- marcasite FeTe2 in Pnnm, (010) surface, 12.2 Å film: DFT-LDA (remark: doubtful) theoretical electronic band gap 0.00 eV [expt.: bulk FeTe2 (marcasite, Pnnm): band gap = 0.92 eV (polycrystal, thermal gap, from data above 600 K)]
- tetragonal K2HgO2 in I4/mmm, no. 139, (110) surface, 8.3 Å film: GGA-PBEsol theoretical electronic band gap 2.24 eV
- zinc(II) oxide, (10-10) surface, 5.7 Å film: r2SCANh+D4 theoretical electronic band gap 2.55 eV [expt.: bulk ZnO (P63mc): band gap = 3.44 eV (0 K)]
- Mg5ZnO6, (100) film, about 13 Å thick, with Cu for the outermost Mg: WC theoretical electronic band gap 0.00 eV
- Nb2CrMnP2 in Pmn21: AM05 theoretical electronic band gap 0.00 eV
- rhombohedral ordered Na0.5K0.5Cl in R-3m, no. 166: DFT-LDA theoretical electronic band gap 4.54 eV
- bcc tantalum metal, (110) surface, 4.6 Å film: optB88-vdW theoretical electronic band gap 0.00 eV [expt.: bulk Ta (Im-3m): band gap = 0 eV (a metal, no gap)]
- Ni2GeSi in P21/m, (010) surface, 6.9 Å film: GGA-PBE theoretical electronic band gap 0.00 eV
- sphalerite-type cadmium selenide, (110) surface, 6.6 Å film: HSE06 hybrid DFT theoretical electronic band gap 2.34 eV [expt.: bulk CdSe (zincblende, F-43m): band gap = 1.7 eV (300 K)]
- Ga4Al2Sb3As3 in Cm, (010) surface, 18.8 Å film: GGA-PBEsol theoretical electronic band gap 0.24 eV
- monoclinic ordered Ge0.125Si0.875 in Cm, no. 8: PBE0@PBE theoretical electronic band gap 1.66 eV
- rhombohedral ordered MgS0.25Se0.75 in R3m, no. 160, (11-20) surface, 10.3 Å film: HSE06 hybrid DFT theoretical electronic band gap 3.88 eV
- cubic CaAu2Cd in Fm-3m, no. 225: DFT-LDA theoretical electronic band gap 0.00 eV
- KNaBi8O12I2 in Immm: GGA-PBEsol theoretical electronic band gap 1.93 eV
- monoclinic Ti2MoWS8 in Pm, no. 6: optB88-vdW theoretical electronic band gap 0.00 eV
- trigonal ordered In0.5Ga0.5As in P3m1, no. 156, (11-20) surface, 6.2 Å film: HSE06 hybrid DFT theoretical electronic band gap 1.50 eV [expt.: In0.5Ga0.5As (alloy): band gap = 0.8 eV (polycrystal, 100 K, direct, n = 5e16 to 2.5e18 cm-3, photoconductivity)]
- Hf2ZrCN2 in Pm: optB88-vdW theoretical electronic band gap 0.00 eV
- delta-gallium(II) selenide, 2D sheet, 1 layer: GLLB-SC theoretical electronic band gap 3.32 eV [expt.: GaSe (P63mc): band gap = 3.5 eV (film, 1 layer, 77 K, scanning tunnelling spectroscopy)]
- Ag2AlInCl8 in P-1: PBE+D3(BJ) theoretical electronic band gap 1.90 eV
- orthorhombic Na2AuAs in Cmcm, no. 63: revPBE+D3(BJ) theoretical electronic band gap 0.26 eV
- rhombohedral NiIBr in R3m, no. 160, 2D sheet, 1 layer: rev-vdW-DF2 theoretical electronic band gap 0.21 eV
- antifluorite magnesium stannide in Fm-3m, no. 225, (110) surface, 4.8 Å film: GGA-PBEsol theoretical electronic band gap 0.54 eV [expt.: bulk Mg2Sn (antifluorite, Fm-3m): band gap = 0.35 eV (0 K)]
- monoclinic CsBSe3 in P21/c, no. 14, (001) surface, 11.8 Å film: GGA-PBEsol theoretical electronic band gap 1.53 eV
- orthorhombic silicon dioxide in C2221, no. 20, (110) surface, 13.2 Å film: r2SCAN meta-GGA theoretical electronic band gap 2.35 eV [expt.: bulk SiO2 (phase not stated): band gap = 9.0 eV (300 K)]
- tetradymite-type Bi2Se2Te, 2D sheet, 3 layers: DFT-LDA theoretical electronic band gap 0.55 eV [expt.: bulk Bi2Se2Te (alloy, R-3m): band gap = 0.25 eV (ARPES at 10-80 K)]
- monoclinic Li6AsPO8 in Pm, no. 6: r2SCAN0 theoretical electronic band gap 7.75 eV
- trigonal ordered Ga0.5Al0.5Sb in P3m1, no. 156, (11-20) surface, 6.6 Å film: GGA-PBEsol theoretical electronic band gap 0.47 eV
- rhombohedral Rb2Sn2O3 in R-3m, no. 166: GW (G₀W₀@PBE) theoretical electronic band gap 1.96 eV
- zinc-blende Si0.5Ge0.5 in F-43m, no. 216, (110) surface, 9.8 Å film, hydrogen-capped: DFT-LDA theoretical electronic band gap 1.09 eV [expt.: Si0.5Ge0.5 (alloy, amorphous): optical gap = 1.45 eV (film, hydrogenated a-Si,Ge:H, about 50 at.% Ge, glow discharge, Tauc plot)]
- monoclinic CsRbTeSe4 in Cm, no. 8: MS2 theoretical electronic band gap 1.21 eV
- rhombohedral CoFe in R-3m, no. 166, (11-20) surface, 7.6 Å film: DFT-LDA theoretical electronic band gap 0.00 eV [expt.: bulk CoFe (phase not stated): band gap = 0 eV (metallic, no gap)]
- Mn2SbPSe6 in R3, sheet, 2 layers: DFT-LDA theoretical electronic band gap 0.00 eV